First-principles data

Task: estimate the DFT-HSE06 result for Ca₂CdP₂ (#36).
Answer: calculated least direct gap 2.04 eV, density 3.54 g/cm³ and energy above competing phases -46 meV/atom
Experiment gives Ca2CdP2 (Cmc21) an optical gap of 1.98 eV (at an unstated temperature, by optical measurements).

Task: estimate the r²SCANh result for La₃CdAlS₇ (#173).
Answer: calculated least direct gap 3.47 eV, density 4.60 g/cm³ and energy above competing phases 11 meV/atom

Q: What does DFT-HSE06 give for Lu₂CI₂ (#166)?
A: The calculated least direct gap is 1.75 eV.

Q: What does DFT-HSE06 give for ordered Na₀.₂Li₀.₈F (#12)?
A: The calculated least direct gap is 10.49 eV.

Q: What does r²SCAN+rVV10 give for H₄Si₆CO₁₂ (#166)?
A: The calculated least direct gap is 6.41 eV.

Q: What does DFT-PBE give for Y2Hf4O11 (Cm)?
A: The calculated least direct gap is 4.50 eV.

Q: What does DFT-HSE06 give for KCdHfF₇ (#63)?
A: The calculated least direct gap is 7.46 eV.

Task: estimate the DFT-HSE06 result for CsRbO (#216).
Answer: calculated least direct gap 1.52 eV

Q: What does HSEsol give for KAgTe (#194)?
A: The calculated least direct gap is 1.29 eV, the density is 4.90 g/cm³ and the energy above competing phases is -52 meV/atom.

Task: estimate the r²SCAN+U result for Fe4F13 (P4/mmm).
Answer: calculated least direct gap 4.17 eV

Task: estimate the DFT-HSE06 result for Ba₂BeF₆ (#164).
Answer: calculated least direct gap 9.61 eV, density 5.52 g/cm³ and energy above competing phases 191 meV/atom

Q: What does r²SCAN+rVV10 give for YH₂Br (#166)?
A: The calculated least direct gap is 2.24 eV.

Q: What does DFT-HSE06 give for K₄PbO₄ (#2)?
A: The calculated least direct gap is 3.23 eV.

Task: estimate the DFT-HSE06 result for TlPaF₆ (#225).
Answer: calculated least direct gap 4.83 eV

Q: What does DFT-HSE06 give for LuCu₅S₄ (#11)?
A: The calculated least direct gap is 1.94 eV, the density is 5.96 g/cm³ and the energy above competing phases is 41 meV/atom.
Measurements on LuCu5S4 (hexagonal Cu5RTe4 type) find a density of 5.77 g/cm³ (direct density measurement).

Q: What does r²SCAN+U+rVV10 give for Tl₃Fe₂Br₂Cl₇ (#12)?
A: The calculated least direct gap is 1.89 eV.

Q: What does DFT-HSE06 give for LiAuI₄ (#11)?
A: The calculated least direct gap is 1.12 eV.

Task: estimate the DFT-r2SCAN result for LiNbO₃ (#140).
Answer: calculated least direct gap 2.95 eV
As measured, LiNbO3 (R3c) has a smallest direct gap of 3.9 eV (single crystal, 298 K, direct transition).

Task: estimate the r²SCAN+U result for LiCo₃O₆ (#12).
Answer: calculated least direct gap 1.73 eV

Q: What does DFT-r2SCAN give for brownmillerite Sr₂Fe₂O₅ (#46)?
A: The calculated least direct gap is 1.41 eV.
When Sr2Fe2O5 (Ima2) is measured, the band gap is 2.0 eV (film, optical transmission edge).

Task: estimate the DFT-HSE06 result for 2H-MoTe₂ (#194).
Answer: calculated least direct gap 1.40 eV
When it is measured, the smallest direct gap is 1.03 eV (room-temperature photoluminescence).

Q: What does r²SCAN+rVV10 give for Ba₄(Se₂)(HF₂)₂F₄ (#139)?
A: The calculated least direct gap is 1.82 eV.

Q: What does DFT-HSE06 give for SrCdO2 (Cmmm)?
A: The calculated least direct gap is 2.68 eV, the density is 6.43 g/cm³ and the energy above competing phases is 25 meV/atom.

Task: estimate the DFT-HSE06 result for Na₃Sc₃Zr₂Se₁₀ (#12).
Answer: calculated least direct gap 1.24 eV